Simulation summary

1. Sr2Cu4GeP3 in P-4m2, no. 115, P-site As (4-fold site), 1 in every 12 substituted: HSE06 N(E) within ~0.4 eV of EF 0.238 states/eV per atom
2. ordered W0.75Mo0.25Ge0.25Si1.75 in Imm2, no. 44, neutral W vacancy (next to 2 Ge and 8 Si), 36 atoms per supercell: r2SCAN+SOC N(E) within ~0.4 eV of EF 0.122 states/eV per atom
3. IrAl3 in Pnma: rMS-RPBEl (remark: doubtful: it includes the strain energy of another functional's geometry) enthalpy of formation -0.67 eV per atom
4. TiAg2 in P6/mmm, (10-11) surface, 4.5 Å film: rev-vdW-DF2 WF 4.45 eV
5. Mg2Cd2Zn3O7 in R3m, neutral Mg vacancy (site 1 of 2), 42-atom cell: LDA (remark: doubtful: the moment doesn't fit the electron count, so bands are partly filled on this k-mesh) net magnetic moment of the simulation cell (spin only) 1.803 Bohr magnetons, largest on-site spin moment 0.344 Bohr magnetons
6. GaAl2As3 in Cmc21, no. 36, (110) surface, film thickness 12.0 Å: LAK electron affinity 3.60 eV
7. LaNiO3 in R-3c: r²SCAN a 5.460 angstrom, cell length c 13.09 angstrom; vs experiment: a = 5.457, c = 13.146 Å (rhombohedral, hexagonal axes)
8. LaY5Sb6 in C2/m, no. 12, (010) surface, film thickness 13.1 Å: r2SCAN+rVV10 N(E) within ~0.2 eV of EF 0.227 states/eV per atom
9. TiPtSi2 in Pmn21, Ge substituting for Si (next to 4 Pt, 3 Si and 3 Ti), 1 in 16: HSE06 N(E) within ~0.4 eV of EF 0.335 states/eV per atom
10. Sn2MnTe4 in C2/m, no. 12: HSE06 computed energy band gap 0.00 eV
11. Pd3Se2 in Cmcm, no. 63, (100) surface, film thickness 3.6 Å: LDA (remark: doubtful: it includes the strain energy of another functional's geometry) γ_surf 0.47 J/m²
12. W3RhB3 in Cmcm, no. 63, B-site S (next to 2 B), 1 in every 18 substituted: HSE06 N(E) within ~0.4 eV of EF 0.285 states/eV per atom
13. SnGe2N4 in I-42d, no. 122, Sn-site Bi, 1 in every 4 substituted: LDA (remark: doubtful: the moment doesn't fit the electron count, so bands are partly filled on this k-mesh) computed HOMO-LUMO gap 0.000 eV
14. chalcopyrite CuAlSe2 in I-42d, Pd substituting for Al, 1 in 10: r2SCAN+D3(BJ)-ATM (remark: doubtful: it includes the strain energy of another functional's geometry) substitution energy 2.82 eV
15. La3Au3Sb4 in I-43d, no. 220, Au-site Ag, 1 in every 12 substituted: SevenNet-0 (machine-learned potential) substitution energy 0.62 eV
16. InNiO3 in Pnma, no. 62, (100) surface, film thickness 10.6 Å: PBEsol computed energy band gap 0.00 eV
17. Mo3ReS5Se3 in Cm: vdW-DF2 N(E) within ~0.4 eV of EF 0.269 states/eV per atom
18. ε-Cu3Sn in Pmmn, no. 59: PBEsol volume 13.8 Å³ per atom; vs experiment: volume 14.05 Å³/atom (diffraction)
19. SrAs2Se2S2 in P1: rSCAN computed energy band gap 1.40 eV
20. Hf2PtGa2 in C2/m, no. 12, Hf-site Zr (10-fold site), 1 in every 12 substituted: HSE06 N(E) within ~0.4 eV of EF 0.497 states/eV per atom
21. Nb12Al3Sn in Pmmm, no. 47, neutral Al vacancy (site 1 of 2), 32 atoms per supercell: r2SCAN+SOC N(E) within ~0.4 eV of EF 1.121 states/eV per atom
22. Hf2ZrN2 in R3m, no. 160: vdW-DF2 N(E) within ~0.4 eV of EF 0.624 states/eV per atom
23. β-TiCu4, (001) surface, film thickness 6.4 Å: r2SCAN+rVV10 WF 4.85 eV
24. Yb2Pd3Ir in R-3m, no. 166: SevenNet-l3i5 (machine-learned potential) elastic Debye temperature θD 223.9 K